- In7P5As2 (C2), C2 order with 43% unlike pairs: GFN1-xTB (tight binding) volume 27.0 Å³ per atom
- Au3PdCu4Sn4 (Amm2), -2.25% uniaxial strain along [100]: GGA-PBE volume 18.2 Å³ per atom
- chromium orthoniobate (I-4m2): r2SCAN+rVV10 net magnetic moment 0.50 μB per atom
- CoAgC2 (Amm2): DFT-LDA (remark: doubtful: it includes the strain energy of another functional's geometry) formation energy 0.84 eV per atom
- calcium bromide chloride (P2/m): HSE computed band gap 6.27 eV
- MgPdF4 (Cmmm), on the lattice of MgNiF4: GGA-PBE mean distance to the nearest neighbour 1.953 Å, mean distance from the Pd site to its 6 nearest neighbours 2.109 Å
- Sn7Si (Cm), +1.5% biaxial strain in the (001) plane, other dimensions held: PET-MAD-S 1.6 (machine-learned potential) energy relative to the unstrained cell 4.644 meV/atom, mean in-plane stress, positive in tension 1.424 GPa
- BaSrZr2O6 (Amm2), +2.4% biaxial strain in the (001) plane: r²SCAN mean electron effective mass 0.53 electron masses
- Li3PO4 (Pmn21), on the lattice of Li3VO4: GGA-PBEsol mean distance to the nearest neighbour 1.716 Å, mean distance from the P site to its 4 nearest neighbours 1.563 Å
- Ca2InN (Cmcm): PET-MAD-S 1.6 (machine-learned potential) volume 22.0 Å³ per atom [expt.: volume = 22.16 Å³/atom (diffraction)]
- potassium hexabromoselenate(IV) (Fm-3m), +0.5% uniaxial strain along [110]: rSCAN computed smallest direct gap 2.226 eV
- Sn2Ge5Si5 (Pm): GGA-PBEsol lattice constant a 6.991 Å, lattice constant b 4.051 Å, lattice constant c 9.910 Å, density 4.383 g/cm³, mean distance to the nearest neighbour 2.425 Å, β of the conventional cell 90.09 °